Simulation summary

r2SCAN+rVV10 gives orthorhombic Ba₆Ti₄O₁₃(O₂) (Pmma, #51) a ΔE_f of -3.3 eV/atom. DFT (r2SCAN) predicts that claudetite II (arsenic(III) oxide) (remark: without LO-TO splitting) has a top zone-centre optical mode of 850 cm⁻¹. Experiment gives it a highest zone-centre phonon of 814 cm⁻¹ (Raman). DFT (r2SCAN) predicts that hexagonal magnesium hafnate (P6₃/mmc, #194) has a mass density of 7.36 g/cm³ and a cohesion energy of 6.61 eV/atom. DFT (r2SCAN) gives VNi14Si (Pmmm) a net spin moment of 0.5 μB/atom. hybrid DFT (HSE06) predicts that orthorhombic magnesium germanium nitride has a calculated band gap of 4.1 eV. When MgGeN2 (Pna21) is measured, the band gap is 4.28 eV (film, optical transmittance). hybrid DFT (HSE06) predicts that tetragonal Ba₂ZrSe₂S₂ (I4/mmm, #139) has a calculated band gap of 1.2 eV. DFT (PBEsol) predicts that a (112)-oriented surface of L10 NbIr has an E_vac − E_F of 4.0 eV. DFT (r2SCAN) gives RbNa2Cu3P2 (R-3m) an atomic volume of 20 Å3/atom.